First-principles data

* MnPO4 in P21/c: r2SCAN+U+rVV10 formation energy -2.3 eV per atom
* Li2CrMn3As3 in No. 15: r2SCAN formation energy -0.6 eV per atom
* KPdI3 in No. 10: r2SCAN+rVV10 formation energy -0.8 eV per atom
* Y2Cu2O5 in No. 18: r2SCAN formation energy -2.5 eV per atom; vs lab value: Y2Cu2O5 (Pna21): formation enthalpy = -2210 kJ/mol, or -2.545 eV/atom (powder, 298.15 K)
* Sr2NbMoO6 in P4/mmm: r2SCAN formation energy -2.9 eV per atom
* WOCl3 in No. 136: r2SCAN formation energy -1.4 eV per atom; vs lab value: WOCl3 (phase not stated): formation enthalpy = -694.1 kJ/mol (single crystal)
* CsTl2F3 in P31: r2SCAN formation energy -2.2 eV per atom
* FeCrO3(PO4) in P21: r2SCAN+U formation energy -1.9 eV per atom
* Mn2VGa in No. 225: PBE formation energy -0.2 eV per atom
* SrCu2SiP3 in No. 131: r2SCAN formation energy -0.5 eV per atom
* EuYBi in No. 139: r2SCAN+rVV10 formation energy -0.9 eV per atom
* Ir3PdP in No. 129: r2SCAN formation energy -0.2 eV per atom
* MgV2F6 in P1: r2SCAN+U formation energy -3.2 eV per atom
* P4TeS4 in No. 2: r2SCAN+D4 formation energy -0.1 eV per atom
* LiSiBO4 in I-4: r2SCAN formation energy -2.8 eV per atom
* CsAuC2 in No. 123: r2SCAN+rVV10 formation energy 0.2 eV per atom
* AgSiAs in R3m: r2SCAN+rVV10 formation energy 0.1 eV per atom
* Li2RhAs in No. 216: r2SCAN formation energy -0.6 eV per atom
* ZrTa7NbS in No. 129: PBE formation energy -0.3 eV per atom
* Hf3Ta2 in No. 166: r2SCAN formation energy 0.2 eV per atom
* MgMnSi2O6 in No. 5: r2SCAN+U formation energy -2.9 eV per atom
* RbCaRu4SiAs3 in No. 139: r2SCAN formation energy -0.7 eV per atom
* Gd2MgGe2H in No. 127: r2SCAN formation energy -0.8 eV per atom
* Cu4NiO5 in Pmmn: r2SCAN formation energy -0.8 eV per atom
* rock-salt ZnTe in Fm-3m: PBE formation energy -0.2 eV per atom; vs lab value: ZnTe (F-43m): formation enthalpy = -28.5 kcal/mol (298 K)
* Ti2Nb7Ga in P4/mmm: PBE formation energy -0.1 eV per atom
* Li2FeGeO4 in Cm: r2SCAN+U formation energy -2.0 eV per atom
* PrNi2Ge2 in No. 139: PBE formation energy -0.7 eV per atom
* CuNbI2Cl6 in No. 8: r2SCAN+rVV10 formation energy -1.0 eV per atom
* Cr(AsF6)F2 in No. 15: r2SCAN+U+rVV10 formation energy -2.5 eV per atom
* AlCr2SeCl5 in No. 8: r2SCAN+rVV10 formation energy -1.4 eV per atom
* LuYCl6 in No. 9: r2SCAN+rVV10 formation energy -2.6 eV per atom